DFT results

Zn4SnGeSi2N8 (P1) by PET-OMat-S (machine-learned potential) -> volume 12 Å³/atom
rock-salt ZrN (#225) by PBEsol -> volume 12 Å³/atom [observed: volume = 11.99 Å³/atom (diffraction)]
CoNi2Cu (P2/m) by EAM (force field) -> volume 11 Å³/atom
Si2GeO6 (C2), -3% biaxial strain in the (001) plane by PBEsol -> volume 12 Å³/atom
Al1 B1 Sb2 (#160) by r2SCAN -> volume 24 Å³/atom
Cu by PBEsol -> volume 11 Å³/atom [observed: volume = 11.58 Å³/atom (diffraction)]
C1 Hf1 N3 Zr3 (#160), (0001) biaxial strain, ε = +1.2% by PET-MAD-S 1.6 (machine-learned potential) -> volume 12 Å³/atom
Pb2ZrGeO6 (Amm2), -2.4% biaxial strain in the (100) plane by PET-MAD-S 1.6 (machine-learned potential) -> volume 13 Å³/atom
Ge2 Mg1 O6 Zn1 (#146) by PBE -> volume 10 Å³/atom
Cu2 Y3 (#176), (11-20) biaxial strain, ε = +1% by PBEsol -> volume 23 Å³/atom
La5Pb3 (P63/mcm) by r2SCAN -> volume 36 Å³/atom
Cr1 N4 Nb1 Ta2 (#156), (0001) biaxial strain, ε = +3.6% by PET-MAD-S 1.6 (machine-learned potential) -> volume 12 Å³/atom
Bi1 O2 (#136), 8 GPa by MACE-MPA-0 (machine-learned potential) -> volume 15 Å³/atom [observed: Bi1 O2 (P21/m) at ambient pressure: volume = 23.80 Å³/atom (298 K, diffraction)]
Hf1 Te2 (#164) by PBEsol -> volume 29 Å³/atom
Pb2 Se1 Te1 (#166), (0001) biaxial strain, ε = +1% by PBE -> volume 33 Å³/atom
gamma-HMnO2 (P21/c), at 16 GPa by MACE-MPA-0 (machine-learned potential) -> volume 8 Å³/atom [observed: HMnO2 (P21/c) at ambient pressure: volume = 8.45 Å³/atom (diffraction)]